[rigid-ion Morse (force field)] ordered Mg₀.₅Zn₀.₅O (space group C2/m), under uniaxial strain of +1% in the [001] direction: volume = 9.3 Å³ per atom
[r2SCAN meta-GGA] CaY₂Se₄ (space group Fd3̄m): volume = 30.7 Å³ per atom
[SevenNet-0 (machine-learned potential)] ordered Cd₀.₅Zn₀.₅F₂ (space group I4₁/amd): volume = 12.2 Å³ per atom
[r2SCAN meta-GGA] Ti₂ZrSi₂Ge (space group Cmmm), under 15 GPa: volume = 14.6 Å³ per atom
[GGA-PBEsol] AlIn₂ScO₆ (space group R3): volume = 11.2 Å³ per atom
[GGA-PBEsol] ordered Cd₀.₅Zn₀.₅S₀.₅Se₀.₅ (space group Pmc2₁), under uniaxial strain of +2.4% in the [010] direction: volume = 23.6 Å³ per atom
[GGA-PBEsol] CuRuTaTi (space group P4mm): volume = 14.5 Å³ per atom
[PET-OMat-S+D3(BJ) (machine-learned potential)] GaSc₂N₃ (space group Immm), under 5 GPa: volume = 10.5 Å³ per atom
[PBE+U] VCuRb₂O₄ (space group Cmc2₁): volume = 18.4 Å³ per atom
[PET-OMat-S (machine-learned potential)] TaGaAs (space group C2): volume = 16.6 Å³ per atom
[EAM (force field)] hexagonal NiMg₂ (remark: doubtful: it relaxed to a cell whose proportions differ from the given one's by over 8%): volume = 19.2 Å³ per atom [expt.: volume 17.25 Å³/atom (diffraction)]
[rigid-ion Morse (force field)] ZrAl₂SrO₆ (space group R32): volume = 10.4 Å³ per atom
[DFT-LDA] SnHfSr₂O₆ (space group P4/mmm): volume = 13.2 Å³ per atom
[r2SCAN meta-GGA] α-nickel monosulfide, initialized in the P63/mmc phase: volume = 13.2 Å³ per atom [expt.: volume 13.71 Å³/atom (300 K, diffraction)]
[GGA-PBE] ScSbTe₃ (space group Cc): volume = 35.3 Å³ per atom
[GFN1-xTB (tight binding)] wurtzite Si₀.₅Ge₀.₅ (space group P6₃mc): volume = 23.2 Å³ per atom